DFT results

HSE06 gives AuGaO2 (space group R-3m) (at 10 GPa) a calculated smallest direct gap of 2.649 eV.
r2SCAN+D3(BJ) gives InSe (space group R-3m) a calculated band gap of 0.78 eV. Experiment gives InSe (layered bulk crystal, polytype not specified, R3m) a band gap of 1.35 eV (optical transmission).
PBEsol gives WNbC2 (space group P31m) an energy of formation of -0.05 eV/atom.
vdW-DF2 gives TaNi2Ag (space group P4/mmm) (remark: without LO-TO splitting) a top optical phonon of 187 cm-1.
HISS gives LaAuZn2Sn (space group I4mm) a calculated band gap of 0.00 eV.
optPBE-vdW gives LaAu2Si2 (space group I4/mmm) a volume of 20.1 Å³/atom. As measured, it has a volume of 19.15 Å³/atom (diffraction).
PBEsol gives YSH (space group P-6m2) ((11-20)-plane biaxial strain: +1.6%, cell clamped out of plane) a calculated band gap of 1.54 eV.
HISS predicts that LaPd2Si (space group R-3m) has a density of states within about 0.2 eV of the Fermi level of 0.393 states/eV per atom, a mean Fermi velocity of 7.174 10⁵ m/s, a shear modulus (Hill average) of 24.59 GPa, a Young's modulus (Hill average) of 68.48 GPa, an elastic constant C11 of 162.5 GPa and an elastic constant C12 of 87.77 GPa.
r2SCAN+SOC predicts that Mo2Ru3Cu2Rh (space group Amm2) has a density of states within about 0.2 eV of the Fermi level of 0.679 states/eV per atom.
MS-B86bl gives Mn (manganese metal) (space group Pm-3n) a density of states within about 0.4 eV of the Fermi level of 1.558 states/eV per atom.
HISS gives CuZnScSe3 (space group Cm) (in the CuZnGaSe3 lattice) a calculated band gap of 2.51 eV.
PET-OMat-S (machine-learned potential) gives ordered In0.5Ga0.5As (space group R-3m) an energy of formation of -0.14 eV/atom.
r²SCAN predicts that BaSr3AsGe3 (space group Pmm2) (remark: doubtful: the k-mesh, or the interpolation on it, may be too coarse) has a density of 4.754 g/cm³, a mean distance to the nearest neighbour of 3.002 Å, a lattice constant a of 4.367 Å, a lattice constant b of 4.812 Å, a lattice constant c of 11.52 Å and a mean distance from the As site to its 2 nearest neighbours of 2.637 Å.
optB88-vdW gives Sr3GeN3 (space group R-3) a hole mass (harmonic mean over directions) of 1.025 m_e.
PET-OMat-S (machine-learned potential) predicts that TeO3 (space group R-3c) (+2.4% biaxial strain in the (0001) plane) has an energy relative to the unstrained cell of 5.656 meV/atom and a mean in-plane stress, positive in tension of 3.054 GPa.
r²SCAN predicts that ordered Mg0.75Hg0.25Se (space group P-43m) has a lowest optical phonon at the zone centre (negative if imaginary) of 40.87 cm⁻¹, a mean lattice thermal conductivity at 300 K of 3.545 W/(m K) and a mean lattice thermal conductivity at 300 K with a single isotope of each element of 3.653 W/(m K).
evGW0@r2SCAN predicts that PdTeO3 (space group P21/m) (-1% isotropic strain within the (001) plane) has a calculated smallest direct gap of 2.192 eV.
PBEsol predicts that 3C-SiC (space group F-43m) has a static permittivity of 10.4. When SiC (F-43m) is measured, the static permittivity is 10 (3C).
HSE06 predicts that NbCd2Ag (space group P4/mmm) has a density of states within about 0.2 eV of the Fermi level of 0.383 states/eV per atom and a mean Fermi velocity of 6.536 10⁵ m/s.
PBEsol predicts that Hf6Ag5Au (space group Cmm2) has a density of states within about 0.4 eV of the Fermi level of 0.498 states/eV per atom, a shear modulus (Hill average) of 59.37 GPa, a Young's modulus (Hill average) of 155.6 GPa, a Poisson's ratio (Hill average) of 0.310, a longitudinal speed of sound in a polycrystal of 4.030 km/s and a transverse speed of sound in a polycrystal of 2.114 km/s.
PBEsol gives BaAuO2 (space group C2/m) a volume of 17.6 Å³/atom.
TPSSh gives LaAgO2 (space group P63/mmc) a calculated band gap of 3.86 eV.
PBEsol gives CaPdO3 (space group P6322) (remark: without LO-TO splitting) a top optical phonon of 609 cm-1.
LDA predicts that Sb3Te2 (space group R-3m) has an energy of formation of -0.05 eV/atom.
mBEEF gives SrSbNO2 (space group Ima2) a calculated smallest direct gap of 0.859 eV.
LDA predicts that SnZnSe2 (space group R3m) has a bulk modulus of 32 GPa.
PBEsol predicts that alpha-NbPd3 has a volume of 15.0 Å³/atom. As measured, it has a volume of 14.90 Å³/atom (diffraction).
r²SCAN gives ordered Ga1.5Al1.5P2Bi (space group Pmm2) (in the Ga3Al3P4Sb2 lattice) a mean distance to the nearest neighbour of 2.403 Å and a mean distance from the Bi site to its 4 nearest neighbours of 2.663 Å.
HISS predicts that LiK2BiBr6 (space group R-3) (in the LiK2BiCl6 lattice) has a calculated smallest direct gap of 4.768 eV.
vdW-DF-cx predicts that Cd2AlBiO6 (space group R3) has a lowest optical phonon at the zone centre (negative if imaginary) of 86.97 cm⁻¹.
HSE06 predicts that Na2AuCuSe2 (space group C2/m) has a calculated band gap of 1.44 eV.
PET-OMat-S (machine-learned potential) predicts that Sb2GaP3 (space group R3) has a volume of 25.9 Å³/atom.